Computed values

CaCo2Si2 (space group I4/mmm), (100) surface, 7.7 Å film by HSE06 → calculated band gap 0.0 eV
tetragonal NiSb2O6 (space group P42/mnm) by HSE06 → calculated band gap 2.7 eV [expt.: NiSb2O6 (tetragonal trirutile, P42/mnm): band gap = 3.2 eV (powder, nanostructure, UV-vis absorption)]
monoclinic Pb6S5Te (space group P2/m) by r²SCAN+rVV10 → calculated band gap 0.4 eV
BaZnO2 (space group Pna21), (110) surface, 9.6 Å film by PBEsol → calculated band gap 1.6 eV
orthorhombic zirconium zinc nitride Zr2ZnN (0 0 1) (space group Cmcm), thickness t = 8.8 Å by HSE06 → calculated band gap 0.0 eV
rhombohedral yttrium zirconium phosphide YZrP2 (space group R-3m) by HSE06 → calculated band gap 0.0 eV
monoclinic Na2ZnPH (space group P21/m) by HISS → calculated band gap 2.5 eV
tetragonal titanium niobium germanide TiNbGe (1 0 0) (space group P4/nmm), thickness t = 10.8 Å by HSE06 → calculated band gap 0.0 eV